| Crystal | Space group | System | Functional | Remark | Volume [Å³ per atom] | expt. |
|---|---|---|---|---|---|---|
| NaLaSSe | R3m, No. 160 | - | r²SCAN | - | 27.0 | - |
| NbIrTiAl | F-43m, No. 216 | - | r²SCAN | not the ground state | 15.8 | - |
| TaRu2Ag | I-4m2 | - | LDA | - | 14.6 | - |
| K2Pb2Se3 | C2/m, No. 12 | - | BLYP | - | 40.9 | - |
| TaP | P-62m, No. 189 | - | PBEsol | - | 17.5 | - |
| ordered Ba0.5Sr0.5Zn2 | P6/mmm, No. 191 | - | WC | - | 24.0 | - |
| WRu3Al2 | P4/mmm, No. 123 | - | r2SCAN+SOC | - | 13.8 | - |
| CdNSe2S | P-1, No. 2 | - | HSE06+D3(BJ) | - | 19.1 | - |
| PdPtH6 | R-3, No. 148 | - | WC | - | 7.9 | - |
| Y3Zn2Ga | P-3m1, No. 164 | - | PET-OMat-S (machine-learned potential) | - | 22.9 | - |
| Mn3Pt | Pm-3m, No. 221 | - | SevenNet-l3i5 (machine-learned potential) | - | 12.4 | - |
| CuAl2-type Zr2Ni | - | - | r²SCAN | - | 18.3 | volume 18.47 Å³/atom (diffraction) |
| Ag2ZnGeS2Te2 | Fmm2, No. 42 | - | BEEF-vdW | - | 27.3 | - |
| In2NP | Pmn21, No. 31 | - | r²SCAN | - | 20.1 | - |
| Ti3S2Se4 | P3m1 | +0.5% biaxial strain in the (0001) plane | HSE06+D3(BJ) | - | 19.6 | - |
| Mg2ScAu | F-43m | - | MACE-MPA-0 (machine-learned potential) | - | 19.8 | - |